| crystal | symmetry | case | experiment | theory | remark | result |
|---|---|---|---|---|---|---|
| tetragonal AuMgTa2 | P4/mmm, #123 | - | - | HSEsol | - | K0 146 GPa |
| tetragonal CdSb2 | I4122, #98 | - | - | HSE12s | - | calculated minimum vertical band gap 0.819 eV |
| tetragonal LuNbS4 | I41/a, #88 | - | - | TM | - | average electron effective mass 0.89 m0 |
| tetragonal FeNbV2 | P4/mmm, #123 | - | - | MACE-MPA-0 (machine-learned potential) | - | atomic volume 14.0 Å³/atom |
| tetragonal P2Rh3 | P-4m2, #115 | - | - | DFT (LDA) | - | electronic DOS in a window of about ±0.4 eV centered on the Fermi energy 0.581 states/eV per atom |
| tetragonal Al2Ru | I4/mmm, #139 | uniaxially strained by -2.25% along [110], zero transverse strain | - | HSEsol | - | E_strain 9.055 meV/atom; uniaxial stress (+ tensile, − compressive) -9.615 GPa |
| tetragonal MgNb2Si2 | P4/mbm, #127 | constrained to the MgMo2Si2 lattice | - | SOGGA | - | electronic DOS in a window of about ±0.2 eV centered on the Fermi energy 0.688 states/eV per atom |
| CaO2 | C2/c | -4.5% biaxial strain in the (001) plane, other dimensions held | - | DFT (LDA) | - | calculated minimum vertical band gap 2.939 eV |
| cubic MgPd2Zr | Fm-3m, #225 | - | - | DFT-PBEsol | - | wavenumber of the lowest-lying optical phonon at the Brillouin zone centre (negative if imaginary) 91.37 cm-1 |
| tetragonal F6MgRa2 | I4/mmm, #139 | - | - | PET-MAD-S 1.6 (machine-learned potential) | - | stiffness matrix element C44 23.83 GPa; VRH Poisson's ratio 0.313; polycrystalline longitudinal elastic wave velocity vl 3.738 km/s; isotropic aggregate VS 1.949 km/s; Debye temperature ΘD from the average sound velocity 254.6 K |
| tetragonal ordered Hf0.5Ti1.5P | I4mm, #107 | - | - | PBEsol+DMFT | - | long-time d-shell moment in the paramagnet (maximum over sites) 0.158 μ_B; instantaneous d-shell moment (maximum over sites) 1.633 μ_B; quasiparticle mass renormalisation 1.188 |
| rhombohedral F6NiSr | R-3m, #166 | -3% isotropic strain within the (11-20) plane | - | DFT-r2SCAN | - | relative change in the (11-20) interplanar spacing 2.932 % |
| orthorhombic CHf3N3Nb | Pmmm, #47 | - | - | DFT-HSE06 | without LO-TO splitting | highest optical phonon frequency at Γ 629 cm-1 |
| Mg2Si | Fm-3m | -1.2% uniaxial strain along [001] | - | WC | - | wavenumber of the lowest-lying optical phonon at the Brillouin zone centre (negative if imaginary) 257.9 cm-1 |
| tetragonal Cd2S2TeZn | I-4m2, #119 | - | - | DFT (LDA) | - | atomic volume 24.5 Å³/atom |
| hexagonal AgPtZn6 | P-6m2, #187 | - | - | MS0 | - | atomic volume 14.1 Å³/atom |
| tetragonal FeGeLa | I41md, #109 | - | - | DFT-r2SCAN | not the ground state | magnetic moment per atom 0.92 μB/atom |
| wolframite-type GaTaO4 | P2/c | - | band gap = 4.61 eV (powder, diffuse reflectance) | DD-RSH-CAM | - | calculated Eg 6.40 eV |
| epsilon-In2S3 | - | - | In2S3 (I41/amd): band gap = 2.12 eV (powder, optical characterisation) | PBEsol+D3 | - | calculated Eg 0.39 eV |
| CoTe5 | P2/m | - | - | PET-OMat-S (machine-learned potential) | doubtful; without LO-TO splitting | highest optical phonon frequency at Γ 218 cm-1 |
| cubic Ta3Te | Pm-3n, #223 | - | - | DFT-PBEsol | - | electronic DOS in a window of about ±0.2 eV centered on the Fermi energy 0.531 states/eV per atom; isotropic shear modulus μ (Hill approximation) 91.89 GPa; VRH Young's modulus 238.2 GPa; stiffness matrix element C11 342.8 GPa; stiffness matrix element C12 120.5 GPa; stiffness matrix element C44 80.92 GPa |
| monoclinic ordered SnS1.5Te0.5 | Pm, #6 | - | - | rVV10 | - | atomic volume 26.2 Å³/atom |
| rhombohedral CaIn2P2 | R-3m, #166 | - | CaIn2P2 (P63/mmc): volume = 24.39 Å³/atom (90 K, diffraction) | DFT-PBEsol | - | atomic volume 24.2 Å³/atom |
| monoclinic ordered Cd0.75Hg0.25Te | Pm, #6 | - | Cd0.75Hg0.25Te (alloy, F-43m): optical gap = 1.03 eV (film, electrodeposited, annealed at 300 C, optical absorption) | HSE03 | - | calculated minimum vertical band gap 0.879 eV |
| rhombohedral AsGa5PSb3 | R3m, #160 | -0.8% isotropic strain within the (10-10) plane | - | PET-OMAD-S (machine-learned potential) | - | E_strain 1.133 meV/atom; avg. in-plane stress (+ = tension) -0.892 GPa |
| trigonal Ag2As2CaLa | P-3m1, #164 | - | - | optB88-vdW | - | ΔEf -0.81 eV per atom |
| Ta2NbWCu2 | Cmmm | on the lattice of Ta2NbWRu2 | - | DFT-r2SCAN | - | electronic DOS in a window of about ±0.2 eV centered on the Fermi energy 0.600 states/eV per atom; free-carrier plasma energy averaged over all directions 3.816 eV; ρ0λ averaged over transport directions 14.03 10⁻¹⁶ Ω m² |
| tetragonal BaS4W | I41/amd, #141 | - | - | vdW-DF3-opt1 | - | atomic volume 31.1 Å³/atom |
| MgCdSnS3 | P3m1 | - | - | DFT-HSE06 | - | a-axis lattice constant 3.881 angstrom; c 9.604 angstrom; ρ 4.661 g/cm³; mean NN distance 2.714 angstrom; shortest Mg–X distance (X in the first shell) 2.647 angstrom; largest Mg–ligand distance in the first coordination shell 2.667 angstrom |
| trigonal BaCa2O2SrTe2 | P3m1, #156 | - | - | DFT (LDA) | - | hole effective mass (harmonic mean over directions) 0.753 m0 |
| rhombohedral Al4BSb5 | R3m, #160 | - | - | PET-MAD-S 1.6 (machine-learned potential) | - | isotropic shear modulus μ (Hill approximation) 32.13 GPa; VRH Young's modulus 80.76 GPa; stiffness matrix element C11 97.46 GPa; stiffness matrix element C12 32.84 GPa; stiffness matrix element C13 28.74 GPa; stiffness matrix element C33 123.9 GPa |
| rhombohedral In2O6SnZn | R3, #146 | - | - | DFT-PBEsol | - | average electron effective mass 0.17 m0 |